DFT results

compound; symmetry; theory; mean atomic volume [A^3/atom]; observed
monoclinic SrLa2Co2O6; C2/m, #12; r2SCAN+U; 13.9; -
ScCo3Al6Si2; P6/mmm; r²SCAN; 13.9; -
Cs3Sc3Te2Se4; P-3m1; r2SCAN+rVV10; 30.9; -
tetragonal LiGaS2; P-4m2, #115; r2SCAN+rVV10; 19.5; LiGaS2 (Pna21): volume = 19.90 Å³/atom (diffraction)